{"formula": "HgK₄Sb₂", "sg": "R3̄m", "xc": "HSE06", "calculated energy band gap [eV]": 1.5}
{"formula": "AcLa₃Sb₂", "sg": "P4̄m2", "xc": "PBEsol", "calculated energy band gap [eV]": 0.0}
{"formula": "CsF₅", "sg": "I4/mmm", "xc": "r2SCAN", "calculated energy band gap [eV]": 1.8}
{"formula": "Zr₂NaN₃", "sg": "P3̄m1", "xc": "HSE06", "calculated energy band gap [eV]": 2.8}
{"formula": "ScCdAgI₆", "sg": "P312", "xc": "evGW0", "calculated energy band gap [eV]": 2.6}
{"formula": "thallium indium diselenide (TlInSe₂)", "sg": "I4/mcm", "xc": "DD-RSH-CAM with spin-orbit coupling", "calculated energy band gap [eV]": 0.8, "measured": "band gap = 1.22 eV (single crystal, 300 K, indirect)"}
{"formula": "SnAlF₅", "sg": "P4", "xc": "HSE06", "calculated energy band gap [eV]": 5.3}
{"formula": "ZnBeSe₄C₄N₄", "sg": "I4̄", "xc": "DD-RSH-CAM with spin-orbit coupling", "calculated energy band gap [eV]": 6.0}
{"formula": "1T-Ta2CS2", "sg": "P-3m1", "xc": "r2SCAN", "calculated energy band gap [eV]": 0.0}
{"formula": "hafnium carbodiimide (Hf(CN₂)₂)", "sg": "Pbcn", "xc": "HSE06", "calculated energy band gap [eV]": 3.9}
{"formula": "NiP4", "sg": "I41/a", "xc": "r2SCAN", "calculated energy band gap [eV]": 0.0}
{"formula": "NaCa2AgAs2", "sg": "Pmc21", "xc": "HSE06", "calculated energy band gap [eV]": 1.0}
{"formula": "cubic sodium molybdate", "xc": "r2SCAN", "calculated energy band gap [eV]": 4.9, "measured": "optical gap = 4.57 eV (absorption edge from [F(R)hv]^2 plot, UV-Vis diffuse reflectance)"}
{"formula": "GaBeBO₄", "sg": "I4̄", "xc": "HSE06", "calculated energy band gap [eV]": 6.4}
{"formula": "BiYbLi", "sg": "Pnma", "xc": "HSE06", "calculated energy band gap [eV]": 0.4}
{"formula": "ReNaN₂", "sg": "P6₃/mmc", "xc": "HSE06", "calculated energy band gap [eV]": 0.7}
{"formula": "rhenium sulfide selenide (ReSeS)", "sg": "F4̄3m", "xc": "HSE06", "calculated energy band gap [eV]": 1.1, "measured": "ReSeS (alloy, P-1): optical gap = 1.39 eV (exciton peak in optical absorption)"}
{"formula": "Li3NbO4", "sg": "Cmcm", "xc": "r2SCAN+rVV10", "calculated energy band gap [eV]": 3.3}
{"formula": "ZrRaO₃", "sg": "Pm3̄m", "xc": "GW (G₀W₀@r2SCAN)", "calculated energy band gap [eV]": 5.1}
{"formula": "HgPbO₂", "sg": "R3̄m", "xc": "HSE06", "calculated energy band gap [eV]": 2.1}
{"formula": "YNaTe₂", "sg": "R3̄m", "xc": "HSE06", "calculated energy band gap [eV]": 1.9}
{"formula": "AlTaO4", "sg": "C2/m", "xc": "evGW0", "calculated energy band gap [eV]": 7.1}
{"formula": "UGa₂O₆", "sg": "P3̄1m", "xc": "HSE06", "calculated energy band gap [eV]": 3.1}
{"formula": "LaPbO₂Cl", "sg": "P2₁/m", "xc": "HSE06", "calculated energy band gap [eV]": 4.2}